Lattice constant c, by material and method

AlB2-type CrB2 (P6/mmm): calculated: rVV10 3.066 Å; PBE0 3.086 Å; PBE 3.047 Å; PBEsol 2.932 Å; r2SCAN 3.056 Å | experiment: 3.071 Å; 3.068 Å (powder, 300 K, X-ray diffraction)
mitrofanovite Pt3Te4: calculated: r2SCAN 36.92 Å; rev-vdW-DF2 35.8 Å; rVV10 37.42 Å; PBE 36.62 Å; r²SCAN+rVV10 35.96 Å | experiment: 35.4 Å (trigonal layered mitrofanovite, single crystal, hexagonal setting, synchrotron X-ray diffraction)
NbMnSi (P-62m): calculated: PBEsol 3.436 Å; PBE 3.475 Å | experiment: 3.553 Å (Fe2P type, 293 K)
RbSmSe2 (R-3m): calculated: PBEsol 23.37 Å | experiment: 23.647 Å (153 K, diffraction)
YCo3 (R-3m): calculated: r2SCAN 24.04 Å; PBEsol 23.99 Å | experiment: 24.384 Å (diffraction); 24.27 Å (PuNi3 type); 24.4 Å (diffraction); 24.36 Å (PuNi3 type, powder, Debye-Scherrer X-ray diffraction)
Ba3P6N8O6 (P-3): calculated: HSE06 6.359 Å; PBEsol 6.318 Å | experiment: 6.314 Å (297 K, diffraction)
ferroelectric LiTaO3: calculated: LDA 13.66 Å; BLYP 14.05 Å; r2SCAN 13.8 Å; HSE06 13.78 Å; PBEsol 13.78 Å | experiment: 13.783 Å (single crystal); 13.756 Å (298 K, powder XRD); 13.778 Å (stoichiometric composition)
tetragonal Nb3Si: calculated: r2SCAN 5.206 Å | experiment: 5.18 Å (Ti3P type); 5.19 Å (Ti3P type); 5.189 Å (Ti3P type, X-ray diffraction)
LiNbWO6 (P-421m): calculated: HSE06 9.291 Å; r2SCAN 9.264 Å; PBEsol 9.264 Å | experiment: 9.275 Å (diffraction)
YTiGe (P4/nmm): calculated: r2SCAN 7.653 Å; PBEsol 7.585 Å | experiment: 7.6 Å (powder X-ray diffraction); 7.63 Å (diffraction)
Na6FeS4 (P63mc): calculated: r2SCAN 6.859 Å; PBEsol 6.844 Å | experiment: 6.91 Å
YCr6Ge6 (P6/mmm): calculated: PBE 8.317 Å; PBEsol 8.223 Å; r2SCAN 8.26 Å | experiment: 8.279 Å (HfFe6Ge6-type, powder X-ray diffraction)